When TaAl5 in R-3c is calculated with DFT-LDA, the volume is 16 Å³ per atom.
When rhombohedral SnSiGe2 in R3m is calculated with RPBE+SOC, the density of states within about 0.2 eV of the Fermi level is 0.048 states/eV per atom.
We ran SevenNet-l3i5 (machine-learned potential) on orthorhombic Ge7C in Amm2 and found that its lowest optical phonon at the zone centre (negative if imaginary) is 49.15 cm⁻¹.
When hexagonal Bi2InAg in P-6m2 is calculated with DFT (PBEsol), the volume is 28 Å³ per atom.
When Mn3NiCu2Al6 in P2/m is calculated with DFT-LDA (remark: doubtful: it includes the strain energy of another functional's geometry), the energy of formation is -0.3 eV per atom.
Experiment gives VN (Fm-3m) a density of 6.11 g/cm³ (cubic) and a = 4.139 Å (powder). When rock-salt VN in Fm-3m is calculated with DFT (PBE), the density is 6.189 g/cm³, the mean distance to the nearest neighbour is 2.058 Å, the lattice constant a is 4.115 Å and the mean distance from the V site to its 6 nearest neighbours is 2.058 Å.
We ran PET-MAD-S 1.6 (machine-learned potential) on monoclinic GeSiO4 in P21 (+0.8% uniaxial deformation along [001]) and found that its volume is 15 Å³ per atom.
We ran CHGNet 0.3.0+D3(BJ) (machine-learned potential) on Li2TaAsO6 in R3 (remark: without LO-TO splitting) and found that its top optical phonon is 741 cm⁻¹.